Crystal, Symmetry, Theory, Result, measured
LiTaO2F2, I-4m2, r2SCAN+rVV10, cell volume per atom 11.9 Å³ per atom, -
orthorhombic Rb3I2Br, #71, HSE06, computed energy band gap 4.92 eV, -
Y2Fe9S8, C2/m, r2SCAN, mass per unit volume 4.92 g/cm3; energy relative to the most stable decomposition products 211 meV/atom; cohesive energy 4.60 eV atom⁻¹; density of states at the Fermi energy 0.24 per eV per atom, -
trigonal Rb2GeF6, -, r2SCAN, compression modulus 30 GPa, -
bixbyite-type Fe2O3, -, r2SCAN+U, site magnetic moment (max.) 3.97 μ_B; saturation magnetic polarisation Js 0.00 T; energy change from FM to the most stable non-FM ordering -126 meV per magnetic atom, "ordered moment = 4.02 μB (for Fe, 10 K, neutron powder diffraction); Fe2O3 (γ, Fd-3m): saturation magnetisation = 0.5 T (powder, single-domain recording particles)"
orthorhombic thallium barium bromide TlBaBr3, #62, r2SCAN+rVV10, heat of formation -1.88 eV atom⁻¹, -
monoclinic tantalum nickel germanide Ta5Ni2Ge3, #12, r2SCAN, cell volume per atom 15.0 Å³ per atom, -
monoclinic silver aluminum chloride AgAl2Cl7, #13, r2SCAN+rVV10, heat of formation -1.58 eV atom⁻¹, -